Calculated properties

## CoFeNi2 (Pmmn, no. 59)
r2SCAN results
calculated Eg: 0.00 eV

## alpha-lithium aluminate
r2SCAN results
calculated Eg: 7.47 eV

## monoclinic bismuth titanate
DD-RSH-CAM with spin-orbit coupling results
calculated Eg: 3.99 eV
experimental value: Bi4Ti3O12 (orthorhombic layered perovskite (Aurivillius), Aea2): band gap = 3.33 eV (powder, UV-vis diffuse reflectance spectroscopy)

## CaSe2Tl2 (R-3m, no. 166)
HSE06 results
calculated Eg: 1.33 eV

## B4CLuTi2 (R-3m, no. 166)
r2SCAN results
calculated Eg: 0.00 eV

## Sc12C5S7 (P2/m)
r2SCAN results
calculated Eg: 0.00 eV

## HfO8Pb3 (C2/m, no. 12)
HSE06 results
calculated Eg: 1.71 eV

## LaS4SbTl2 (C2, no. 5)
r²SCAN+rVV10 results
calculated Eg: 1.34 eV